First-principles data

## fluorite-type nickel disilicide
r²SCAN results
atomic volume: 13.0 Å^3/atom
expt.: volume = 13.17 Å³/atom (diffraction)

## Ag5CrSi2O8 (C2)
PBE+U results
atomic volume: 14.4 Å^3/atom

## Ca4SbB3O10 (Cm)
PBE+D4 results
m$_e$*: 0.89 m_0

## Zn$_2$MgTe$_3$ (Cm, #8), +3% strain applied along the [100] axis
r²SCAN results
length of lattice vector a: 16.85 angstrom
cell length b: 4.369 angstrom
c lattice constant: 10.39 angstrom
ρ$_{calc}$: 4.858 g/cm³
average nearest-neighbor distance: 2.682 angstrom
distance from magnesium to the closest atom in its first coordination shell: 2.752 angstrom

## Ti$_3$HfN$_4$ (C2/m, #12), +4.5% (001) biaxial strain
r²SCAN results
D(E) averaged from about 0.2 eV below to about 0.2 eV above E$_F$: 0.464 states/eV per atom
E(ε) − E(0): 65.99 meV atom⁻¹
half-trace of the in-plane stress tensor (compression negative): 21.66 GPa

## Ni$_2$Pt$_3$Co$_2$Ru (P4mm, #99)
GGA-PBE results
D(E) averaged from about 0.2 eV below to about 0.2 eV above E$_F$: 1.204 states/eV per atom
spin polarization ratio near the Fermi energy: -35.87 %
largest atomic spin magnetic moment: 1.872 μB

## Rb2Al2SO3 (R-3m)
SevenNet-0 (machine-learned potential) results
atomic volume: 20.4 Å^3/atom

## CrZr$_2$Hf (Pmmm, #47), -2% (010) biaxial strain
GGA-PBEsol results
atomic volume: 18.9 Å^3/atom

## magnesium germanium nitride (MgGeN$_2$) (R3m, #160), -2% (0001) biaxial strain
LDA results
remark: doubtful
lowest optical phonon frequency at Γ (imaginary shown as negative): 154.4 cm⁻¹

## TiZrHf$_2$O$_8$ (Pm, #6), ε = -3.6% along [001], all other strain components zero
GGA-PBEsol results
remark: doubtful
hole effective mass (harmonic mean over directions): 2.411 m_0
E(ε) − E(0): 11.85 meV atom⁻¹

## TaTiO$_4$ (Cmmm, #65)
GGA-PBE results
E$_f$: -2.86 eV per atom

## Sr2CaWO6 (P21/c)
GGA-PBEsol results
length of lattice vector a: 5.736 angstrom
cell length b: 5.873 angstrom
c lattice constant: 9.965 angstrom
ρ$_{calc}$: 5.979 g/cm³
average nearest-neighbor distance: 2.078 angstrom
cell angle beta (conventional cell): 125.0 °
expt.: a = 5.77, b = 5.854 Å (powder X-ray diffraction, on the paper's own axes)

## Hg$_6$PSb (P$\bar{6}$m2, #187)
LDA results
remark: doubtful: it relaxed to a cell whose proportions differ from the given one's by over 8%
atomic volume: 20.4 Å^3/atom

## rocksalt strontium sulphide
LDA results
polycrystalline shear modulus in the Voigt-Reuss-Hill approximation: 36.71 GPa
isotropic Young's modulus in the Voigt–Reuss–Hill (VRH) scheme: 91.03 GPa
C$_{11}$: 136.4 GPa
C$_{12}$: 19.28 GPa
C$_{44}$: 26.60 GPa

## wurtzite lithium fluoride
GGA-PBEsol results
length of lattice vector a: 3.098 angstrom
c lattice constant: 4.801 angstrom
ρ$_{calc}$: 2.159 g/cm³
average nearest-neighbor distance: 1.864 angstrom
distance from lithium to the closest atom in its first coordination shell: 1.864 angstrom
maximum distance from Li to its first-shell neighbors: 1.875 angstrom
expt.: LiF (Fm-3m): density = 2.6 g/cm³ (single crystal, 293 K)

## L12 Fe3Al (Pm-3m)
GGA-PBEsol results
remark: without LO-TO splitting
highest Γ-point phonon frequency: 370 cm⁻¹

## Ga$_2$Pb$_2$Te$_5$ (Cm, #8)
GGA-PBEsol results
D(E) averaged from about 0.2 eV below to about 0.2 eV above E$_F$: 0.175 states/eV per atom

## PbSiGe2 (Cm), P1 order with 50% unlike pairs
GGA-PBEsol results
remark: doubtful: it includes the strain energy of another functional's geometry
E − E(Cm ordering): 44.52 meV atom⁻¹

## NiIrGe$_2$ (P2$_1$/m, #11)
GGA-PBEsol results
D(E) averaged from about 0.2 eV below to about 0.2 eV above E$_F$: 0.279 states/eV per atom

## MoWO$_6$ (P4/nmm, #129), +3% (001) biaxial strain
GGA-PBEsol results
E(ε) − E(0): 33.04 meV atom⁻¹
half-trace of the in-plane stress tensor (compression negative): 12.76 GPa

## CoLaO$_2$Se (Pmm2, #25)
GGA-PBEsol results
E$_f$: -1.87 eV per atom

## Cd3SSeTe (I4mm)
PET-OMat-S (machine-learned potential) results
lowest optical phonon frequency at Γ (imaginary shown as negative): -43.04 cm⁻¹

## HfCO$_4$ (Cc, #9)
HSE06@PBE results
calculated E$_{gap}$: 6.29 eV

## Si$_2$GeO$_6$ (C2, #5), +2.4% (001) biaxial strain
GGA-PBEsol results
length of lattice vector a: 8.864 angstrom
cell length b: 5.040 angstrom
c lattice constant: 5.473 angstrom
ρ$_{calc}$: 3.054 g/cm³
average nearest-neighbor distance: 1.650 angstrom
distance from germanium to the closest atom in its first coordination shell: 1.759 angstrom

## Bi$_3$SbS$_6$, 2D sheet
HSE06@PBE results
calculated lowest direct band-gap energy E$_{dir}$: 1.764 eV

## Cd$_6$S$_5$Se (P$\bar{3}$m1, #164)
GGA-PBEsol results
remark: doubtful
D(E) averaged from about 0.4 eV below to about 0.4 eV above E$_F$: 0.096 states/eV per atom

## alpha-caesium lead iodide, external pressure of 4 GPa
B3LYP results
calculated E$_{gap}$: 1.77 eV

## Ni$_3$PdGe$_2$Si$_2$ (Pm, #6)
GGA-PBEsol results
E$_f$: -0.47 eV per atom

## ZrPtS2Se2, sheet
GGA-PBEsol results
average nearest-neighbor distance: 2.466 angstrom
z$_{max}$ − z$_{min}$ of the atomic positions: 3.170 angstrom
length of lattice vector a: 3.642 angstrom
cell length b: 6.002 angstrom
Pt-site bond length averaged over the 6 nearest neighbours: 2.478 angstrom

## ScAsSe$_2$Te (R3m, #160)
PBE+D3(BJ) results
C$_{13}$: 27.37 GPa
C$_{33}$: 77.66 GPa
C$_{44}$: 35.75 GPa
polycrystalline Poisson's ratio ν (Hill average): 0.223

## Al$_4$CuAu (Cccm, #66), -1.2% strain applied along the [100] axis
GGA-PBEsol results
atomic volume: 15.7 Å^3/atom

## metallic rhodium (Rh)
r²SCAN results
atomic volume: 13.8 Å^3/atom
expt.: volume = 13.75 Å³/atom (diffraction)